Simulation summary

| crystal | symmetry | case | theory | remark | result | observed |
|---|---|---|---|---|---|---|
| AuInSn | F-43m | - | PET-OMAD-S (machine-learned potential) | - | longitudinal wave velocity of the polycrystalline aggregate 2.783 km/s; polycrystalline shear wave velocity 0.850 km/s; θD from elastic constants 100.0 K | - |
| monoclinic Pb₂Zn₂Se₃Te | C2 | - | DFT (r2SCAN) | - | ε(0) 13.1 | - |
| GaSi2Ge | R3m | - | DFT (r2SCAN) | - | ΔEf 0.45 eV per atom | - |
| rhombohedral potassium nitride KN₃ | R3̄m | - | DFT (r2SCAN) | - | minimum optical phonon frequency ω_min at the Γ point (imaginary modes negative) 125.4 cm⁻¹ | - |
| Pd2B | Pnnm | -3.6% biaxial strain in the (100) plane, other dimensions held | DFT (r2SCAN) | - | density of states within about 0.2 eV of the Fermi energy 0.232 states/eV per atom; strain energy 44.83 meV per atom; average in-plane normal stress (+ tensile, − compressive) -17.23 GPa | - |
| tetragonal Au-Ag-Pd-In compound Au₂AgPdIn₂ | P4̄m2 | - | hybrid DFT (HSE06) | - | calculated energy band gap 0.00 eV | - |
| rhombohedral Co₄P₄SeS₃ | R3 | - | hybrid DFT (HSE06) | - | calculated energy band gap 1.95 eV | - |
| tetragonal Cs₂GeF₂Cl₄ | I4/mmm | at p = 3 GPa | DFT-PBEsol | - | ε(0) 5.6 | - |
| rhombohedral NaLaLiInCl₆ | R3 | - | DFT-PBEsol | - | elastic constant C33 26.20 GPa; elastic constant C44 7.50 GPa; max. Γ phonon freq. (computed cell) 250.4 cm⁻¹; Poisson's ratio (Hill) 0.374; longitudinal wave velocity of the polycrystalline aggregate 2.985 km/s; polycrystalline shear wave velocity 1.338 km/s | - |
| hexagonal Hf-Cu-Sn compound HfCuSn | P6₃mc | uniaxial strain ε = +2% along [11̄00] | DFT (r2SCAN) | - | lattice parameter along the a axis 4.505 Å; lattice parameter c 6.399 Å; mass per unit volume 10.80 g/cm3; mean NN distance 2.682 Å; shortest center-to-vertex distance in the Sn coordination polyhedron 2.612 Å; distance from Sn to its farthest first-shell neighbor 3.089 Å | unstrained HfCuSn (P63mc): a = 4.437, c = 6.387 Å (polycrystal, powder X-ray diffraction) |
| tetragonal NaHgSbO₄ | I4̄ | - | MACE-MPA-0 (machine-learned potential) | doubtful: it relaxed to a cell whose proportions differ from the given one's by over 8% | Voigt–Reuss–Hill shear modulus 6.63 GPa; VRH-averaged elastic modulus E 18.55 GPa; elastic constant C11 47.38 GPa; elastic constant C12 30.33 GPa; elastic constant C13 26.70 GPa; elastic constant C33 29.50 GPa | - |
| Ba2YO3F | P4/nmm | - | HSEsol | - | calculated lowest direct bandgap 4.873 eV; hole eff. mass (directional harmonic avg.) 1.110 mₑ | - |
| NaKSeO4 | I-4 | - | SevenNet-0 (machine-learned potential) | - | elastic constant C44 6.11 GPa; Poisson's ratio (Hill) 0.369; longitudinal wave velocity of the polycrystalline aggregate 3.727 km/s; polycrystalline shear wave velocity 1.700 km/s; θD from elastic constants 205.9 K | - |
| KTe | Pbam | -0.8% biaxial strain in the (001) plane | DFT-PBEsol | doubtful | one-third of the trace of the high-frequency dielectric tensor 8.516; zero-frequency electronic refractive index (directional average) 2.918 | - |
| monoclinic Ag₂Al₂SSe₃ | C2 | - | MACE-MPA-0 (machine-learned potential) | - | ΔEf -0.66 eV per atom | - |
| Ba2Mg2SeS3 | Pmm2 | - | DFT (r2SCAN) | - | V/N 26.3 Å^3/atom | - |